First-principles data

BEEF-vdW gives NiAs-type PtSn (space group P63/mmc) (ε_biax = +0.75% in the (11-20) plane) a density of states within about 0.2 eV of the Fermi level of 0.427 states/eV per atom, a mean Fermi velocity of 8.628 10⁵ m/s, an energy relative to the unstrained cell of 1.102 meV/atom and a mean in-plane stress, positive in tension of 1.148 GPa.
PBEsol predicts that Rb6OSe2 (space group P-3m1) has a volume of 32.2 Å³ per atom.
r2SCAN predicts that ordered In0.6Al0.4P0.6As0.4 (space group R3m) (ε_biax = -3.6% in the (0001) plane) has a hole mass (harmonic mean over directions) of 0.237 m_e, an energy relative to the unstrained cell of 32.40 meV/atom and a mean in-plane stress, positive in tension of -6.133 GPa.
BEEF-vdW gives selenious anhydride (space group Fm-3m) a volume of 11.2 Å³ per atom. When SeO2 (P42/mbc) is measured, the volume is 14.65 Å³/atom (173 K, diffraction).
HSE06 gives TaCo (space group R-3m) a calculated band gap of 0.00 eV.
HSE06 gives Ni2PbGa2 (space group P63/mmc) a lowest optical phonon at the zone centre (negative if imaginary) of 58.88 cm⁻¹.
HSE06@PBE predicts that Y3AlO6 (space group R3) (under 12 GPa) has a calculated band gap of 6.49 eV.
HSE06+D3(BJ) predicts that TiWS2Se2 (space group P-3m1) (ε_biax = -0.5% in the (0001) plane) has a calculated band gap of 0.00 eV.
PBEsol gives ordered TiPdGe0.5Si0.5 (space group Pmc21) a bulk modulus of 175 GPa.
HSE06 gives Bi2SbS2 (space group C2/m) (on the lattice of Bi2AsS2) a calculated smallest direct gap of 0.402 eV.
TASK gives AuGaSe2 (space group P-4m2) a calculated band gap of 0.00 eV.
LDA predicts that C51H33Cl3O4S4 (space group P1) (under 2 GPa) has a mean electron mass of 4.93 electron masses.
HSE06 predicts that Y3RuSn3Ge2 (space group P-62m) (+1.5% uniaxial strain along [1-100], other dimensions held) has a density of states within about 0.2 eV of the Fermi level of 0.415 states/eV per atom, an energy relative to the unstrained cell of 0.772 meV/atom and a uniaxial stress, positive in tension of 0.846 GPa.
r2SCAN predicts that BaCu2FeS4 (space group I-42m) has a volume of 21.0 Å³ per atom.
r2SCAN+rVV10 predicts that TaCu (space group Cmme) (in the TaAu lattice) has a density of states within about 0.2 eV of the Fermi level of 0.807 states/eV per atom and a mean Fermi velocity of 4.284 10⁵ m/s.
r2SCAN gives vacancy-ordered double perovskite rubidium hexachlorostannate(IV) (in the Cs2SnCl6 lattice) a Poisson's ratio (Hill average) of 0.219, a longitudinal speed of sound in a polycrystal of 2.158 km/s, a transverse speed of sound in a polycrystal of 1.295 km/s and an elastic Debye temperature of 134.7 K.